DFT results

[DFT-r2SCAN] GaSbO4 (space group C2/m), on the lattice of ScSbO4: total (electronic + ionic) dielectric constant = 14.9
[DFT-r2SCAN] Bi2CaO6Zr (space group R-3): heat of formation = -2.37 eV per atom
[HISS] AgAl7 (space group Cmmm): calculated band gap = 0.00 eV
[MS-B86bl] ZnB2O4 (zinc metaborate) (space group C2/c): heat of formation = -1.98 eV per atom
[HISS] Al3CuLa (space group I4mm): calculated band gap = 0.00 eV
[DFT-r2SCAN] CsLiNaS4Ta (space group I-4), at 2 GPa: unit-cell edge length a = 6.928 Å, c = 8.664 Å, density = 3.770 g/cm^3, average nearest-neighbor distance = 2.502 Å, shortest bond length from S to its first coordination sphere = 2.271 Å, first-shell S bond distance (max.) = 2.504 Å
[DFT-HSE06] CsCl-type calcia: calculated band gap = 4.42 eV [experiment: CaO (NaCl type, Fm-3m): band gap 7.0 eV (approximate value)]
[DFT-r2SCAN] ordered In0.2Al0.8Sb (space group I-4): mean atomic volume = 30.6 Å³ per atom
[DFT-PBEsol] Ca2HgNP (space group P4/mmm): density of states N(E) averaged over approximately E_F ± 0.2 eV = 0.212 states/eV per atom, modulus of rigidity (Hill average) = 43.59 GPa, Young's modulus (Voigt–Reuss–Hill average) = 109.3 GPa, C11 = 141.4 GPa, C12 = 26.88 GPa, C13 = 44.64 GPa
[optPBE-vdW] Te4V (space group P4/mcc), on the lattice of TaTe4: density of states N(E) averaged over approximately E_F ± 0.2 eV = 0.456 states/eV per atom
[DFT-r2SCAN] zinc-blende GaN (space group F-43m), +1.5% uniaxial strain along [111]: mean atomic volume = 11.6 Å³ per atom [experiment: unstrained GaN (P63mc): volume 11.52 Å³/atom (diffraction)]
[AM05] Cu3O (space group P-31m): density of states N(E) averaged over approximately E_F ± 0.2 eV = 0.236 states/eV per atom